Simulation summary

When neutral Va$_{\mathrm{Zr}}$ in HfZrO$_4$ in P-4m2 (periodic cell with 24 atoms) is calculated with HSE06@PBE, the computed widest band gap in the vicinity of the Fermi level is 3.218 eV, the computed HOMO-LUMO energy gap ΔE$_{HL}$ is 1.542 eV, the total spin magnetic moment of the cell is 4 μ_B and the maximum spin magnetic moment on a single atom is 0.407 μ_B.

When the (110) surface of VN in F-43m (4.6 Å film) is calculated with DFT-LDA, the mean nearest-neighbour distance is 1.832 Å, the slab thickness between the outermost nuclei is 3.448 Å and the minimum nearest-neighbour distance is 1.783 Å.

When the (110) surface of VMn in Pm-3m (4.0 Å film) is calculated with LDA (VWN) (remark: doubtful: it includes the strain energy of another functional's geometry), the γ$_{surf}$ is 3.43 J m⁻².

When Sc$_2$AsPO$_8$ in I-4m2 is calculated with DFT (PBEsol), the volume per atom is 11.1 Å^3/atom.

We ran hybrid DFT (HSE06) on CrWMo$_2$O$_{12}$ in P1 and found that its computed electronic band gap is 2.29 eV.

We ran DFT (r2SCAN) on neutral Va$_{\mathrm{Ge}}$ in Si$_2$GeSn in P-4m2 (periodic cell with 32 atoms) and found that its average outward breathing displacement of the defect's nearest neighbours is -0.335 Å and its maximum displacement of a host atom from its unrelaxed position is 0.392 Å.

We ran DFT (r2SCAN) on chalcopyrite MgSiAs$_2$ and found that its computed minimum vertical band gap is 1.473 eV. Experiment gives it an optical gap of 1.83 eV (at an unstated temperature).

When CoAgAl$_2$ in P4/mmm is calculated with PET-OMat-S (machine-learned potential), the G$_{Hill}$ is 50.11 GPa, the Hill Young's modulus E$_H$ is 131.4 GPa, the elastic stiffness constant C$_{11}$ is 188.2 GPa, the elastic stiffness constant C$_{12}$ is 91.87 GPa, the elastic stiffness constant C$_{13}$ is 95.96 GPa and the elastic stiffness constant C$_{33}$ is 124.1 GPa.